Simulation summary

1. BaCd2(PO4)2 in R-3: r2SCAN net moment 0.0 μB/atom
2. CaFeO(AsO4) in C2/c: r²SCAN+U net moment 0.0 μB/atom
3. TiV3 in P4/nmm: r2SCAN density 5.66 g/cm³, energy above competing phases 25 meV/atom, cohesive energy 4.66 eV/atom, states at Fermi level 1.22 per eV per atom
4. Rh2AgZn3 in Cmmm: r2SCAN bulk modulus 163 GPa
5. wurtzite ZnO in P6_3mc: AFQMC on cohesion (with the RPA's size correction) cohesive energy by AFQMC 3.80 eV per atom, share of the cohesive energy that comes from correlation 40.1 %; vs expt.: cohesive energy 174 kcal/mol (four-coordinate structure)
6. Ba3PdSb2 in Pnma: r2SCAN bulk modulus 32 GPa
7. MnP-type WP: r2SCAN volume 15 Å³/atom; vs expt.: volume 14.39 Å³/atom (diffraction)
8. BaSe2S in P21: the RPA on formation and cohesion (on r²SCAN's orbitals) formation energy by the RPA -1.29 eV per atom, cohesive energy by the RPA 3.60 eV per atom